DFT results

With HSE06+D3(BJ), we obtain for a neutral Nb vacancy in NbS2F2 (space group P-1) (30-atom cell) (remark: doubtful) a calculated largest energy gap near the Fermi level of 1.161 eV.
Calculations on a freestanding sheet of ZnPSeS2 with PBEsol yield a calculated largest energy gap near the Fermi level of 1.910 eV and a calculated HOMO-LUMO energy gap ΔE_HL of 1.910 eV.
With HISS, we obtain for a freestanding sheet of TaGaOCl4 a calculated largest energy gap near the Fermi level of 3.363 eV and a calculated HOMO-LUMO energy gap ΔE_HL of 3.363 eV.
Calculations on YScTa2O8 (space group P2) with LDA yield a calculated largest energy gap near the Fermi level of 4.058 eV and a calculated HOMO-LUMO energy gap ΔE_HL of 4.058 eV.
Calculations on a neutral Cs vacancy (site 4 of 4) in Cs4FeO3 (space group P-1) (32-atom cell) with GW (G0W0 from r²SCAN) yield a calculated largest energy gap near the Fermi level of 1.308 eV and a calculated HOMO-LUMO energy gap ΔE_HL of 1.308 eV.
Calculations on Cd substituting for Sn in 4H-tin(IV) sulfide (1 in 18) with BEEF-vdW yield a calculated largest energy gap near the Fermi level of 1.016 eV and a calculated HOMO-LUMO energy gap ΔE_HL of 0.126 eV. Experiment gives undoped SnS2 (4-layer polytype, P63mc) a band gap of 2.22 eV (optical absorption).
With HSE06, we obtain for Pb substituting for In in AgCd2InS4 (silver cadmium indium sulfide) (space group I-42m) (1 in 5) (remark: doubtful) a calculated largest energy gap near the Fermi level of 0.486 eV and a total magnetization of the cell of 1 Bohr magnetons.
Calculations on Ag substituting for Pt (6-fold site) in RbPt2S3 (space group R-3m) (1 in 8) with HSE06 yield a calculated largest energy gap near the Fermi level of 0.425 eV.
Calculations on a neutral Se-on-S antisite (site 1 of 2) in Cd5S3Se2 (space group C2) (30-atom cell) with RS-DDH yield a calculated largest energy gap near the Fermi level of 1.935 eV and a calculated HOMO-LUMO energy gap ΔE_HL of 1.935 eV.
Calculations on Hg substituting for Tl in SrTl2O2 (strontium thallium oxide) (space group R-3m) (1 in 14) with r²SCAN+D3(BJ) yield a calculated largest energy gap near the Fermi level of 1.175 eV and a calculated HOMO-LUMO energy gap ΔE_HL of 0.507 eV.
With HSE12s, we obtain for neutral O at an interstitial site in TiBr2I (space group Amm2) (32-atom cell) (remark: doubtful) a calculated largest energy gap near the Fermi level of 1.467 eV.
With r2SCAN, we obtain for Cs2TiBr5I (space group I4mm) a calculated largest energy gap near the Fermi level of 1.401 eV and a calculated HOMO-LUMO energy gap ΔE_HL of 1.401 eV.